Computed values

formula & symmetry & case & measured & method & remark & result \\
\hline
rhombohedral perovskite GaLaO3 & - & substitutional Er on the La site (Er_La), 1 out of 6 & undoped GaLaO3 (Pnma): band gap 4.4 eV & HSE06 & doubtful & theoretical widest gap near the Fermi level 5.364 eV \\
Zr2FePtSbAs & Cc & - & - & MACE-MPA-0 (machine-learned potential) & - & transverse speed of sound in a polycrystal 2.452 km/s; elastic Debye temperature 306.4 K \\
Cs3Bi2Cl9 & P321 & (0001) surface, 9.4 Å film & - & LDA & - & ionization energy 6.59 eV \\
In3Ir & P42/mnm, no. 136 & substitutional Ge on the In site (Ge_In) (8-fold site), 1 out of 24 & - & PBEsol & - & density of states within about 0.4 eV of the Fermi level 0.330 states/eV per atom \\
Ge6Mg5O24Zn7 & P1, no. 1 & - & - & r2SCAN & - & mean electron effective mass 0.35 m_e \\
MoP4Ti4W & P4/m, no. 83 & - & - & r2SCAN-L & - & volume 14.2 Å³/atom \\
ordered GaP0.5Sb0.5 & I-42d, no. 122 & (110) surface plane, film thickness 4.1 Å & - & r2SCAN+D3(BJ) & - & theoretical smallest direct gap 1.927 eV \\
SrLaCo & Cmcm & (100) surface, 5.9 Å film & - & r2SCAN & doubtful: a label or description may not fit the structure that was computed & surface energy 0.51 J/m2 \\
TlCuBiCl6 & C2 & (100) surface, 10.4 Å film & - & HSE06 & - & theoretical band gap 2.09 eV \\
O8W2Zr & Pmn21, no. 31 & neutral W-on-Zr antisite (W_Zr), 44-atom supercell & - & r2SCAN & - & net spin moment of the cell 2 μB; largest spin moment on one atom 0.869 μB \\
H6KMnNa & F-43m, no. 216 & - & - & vdW-DF-cx+SOC & doubtful & mean electron effective mass 2.62 m_e \\
Co3Ni2Pd & P4/mmm, no. 123 & (101) surface plane, film thickness 4.9 Å & - & HSE06 & - & density of states within about 0.2 eV of the Fermi level 0.241 states/eV per atom; spin polarisation near the Fermi level -9.03 %; largest spin moment on one atom 2.244 μB \\
AlAs2In3N2 & Cm, no. 8 & (010) surface plane, film thickness 9.1 Å & - & PBEsol & - & electron affinity 4.53 eV \\
Zr3Ni4Bi2Sb2 & Fmm2 & Nb substituting for Zr (site 2 of 2), 1 in 9 & - & r2SCAN & - & substitution energy 1.71 eV \\
Pb2S3Sn & Pmmn, no. 59 & (010) surface plane, film thickness 6.2 Å & - & r2SCAN & - & surface energy 0.47 J/m2 \\
CoNb8 & I4/mmm, no. 139 & (100) surface plane, film thickness 4.8 Å & - & PET-OMat-S (machine-learned potential) & - & surface energy 2.30 J/m2 \\
AgFeO8S2 & C2/m, no. 12 & substitutional Ti on the Fe site (Ti_Fe), 1 out of 4 & - & r2SCAN & not the ground state & lattice constant a 8.131 Å; lattice constant b 5.230 Å; lattice constant c 7.267 Å; mean distance from the doped site to its 6 nearest neighbours 1.953 Å; change in volume per atom 1.002 % \\
GaP & P42/mnm & (001) surface, 7.7 Å film & bulk GaP (zincblende, F-43m): smallest direct gap 2.78 eV (300 K) & SCAN+rVV10 & - & theoretical smallest direct gap 1.779 eV \\
LuNbO8Si2 & I-4, no. 82 & neutral missing Lu atom (v_Lu), 60-atom supercell & - & LDA & - & theoretical widest gap near the Fermi level 2.374 eV; theoretical gap between filled and empty levels 0.040 eV \\
La2ScZn & P4mm, no. 99 & (110) surface plane, film thickness 7.5 Å & - & LDA & - & theoretical band gap 0.00 eV \\
Ag2Al & C2/c, no. 15 & (001) surface plane, film thickness 11.5 Å & - & PBEsol & - & density of states within about 0.2 eV of the Fermi level 0.299 states/eV per atom \\
Sc3Ru2In3 & P-62m & Ga substituting for In, 1 in 9 & - & PBEsol & - & substitution energy -0.13 eV \\
Cl4FePd & I-4, no. 82 & substitutional Al on the Fe site (Al_Fe), 1 out of 4 & - & r2SCAN+rVV10 & - & theoretical gap between filled and empty levels 0.040 eV \\
NbSn2 & I4/mcm & (101) surface, 6.5 Å film & - & r2SCAN & - & mean distance to the nearest neighbour 2.818 Å; distance between the film's outermost nuclei 5.057 Å; shortest distance between two atoms 2.805 Å \\
Ge3Sc5 & P63/mcm, no. 193 & substitutional In on the Sc site (In_Sc) (8-fold site), 1 out of 20 & - & r2SCAN & - & lattice constant a 7.961 Å; lattice constant c 5.877 Å; mean distance from the doped site to its 8 nearest neighbours 2.927 Å; change in volume per atom 0.208 % \\
LaO4Sb & C2/c, no. 15 & (001) surface plane, film thickness 8.2 Å & - & PBEsol & - & surface energy 1.07 J/m2 \\
Cu2YZn3 & P6/mmm, no. 191 & substitutional Ti on the Y site (Ti_Y), 1 out of 6 & - & optB88-vdW & doubtful: it includes the strain energy of another functional's geometry & substitution energy 1.89 eV \\
Ge4La2Pd3Zn & C222, no. 21 & substitutional In on the Ge site (In_Ge) (site 2 of 3), 1 out of 12 & - & r2SCAN & - & lattice constant a 6.130 Å; lattice constant b 6.142 Å; lattice constant c 10.48 Å; mean distance from the doped site to its 4 nearest neighbours 2.653 Å; change in volume per atom 1.127 % \\
FrN2V & Fd-3m, no. 227 & substitutional Nb on the vanadium site (Nb_V), 1 out of 8 & - & HSE06 & - & lattice constant a 8.390 Å; mean distance from the doped site to its 4 nearest neighbours 1.923 Å; change in volume per atom 2.469 % \\
Ir4ScY3 & P4/mmm, no. 123 & - & - & vdW-DF2 & doubtful & density of states within about 0.2 eV of the Fermi level 0.355 states/eV per atom \\
Ni4Zn & R-3m & neutral Ni vacancy (next to 12 Ni), 35-atom cell & - & PBEsol & - & density of states within about 0.4 eV of the Fermi level 1.277 states/eV per atom; spin polarisation near the Fermi level -43.93 %; net spin moment of the cell 11.3 μB; largest spin moment on one atom 0.635 μB \\
PtSSe & R-3m, no. 166 & ultrathin sheet, 4L & - & rVV10 & - & ionization energy 5.74 eV \\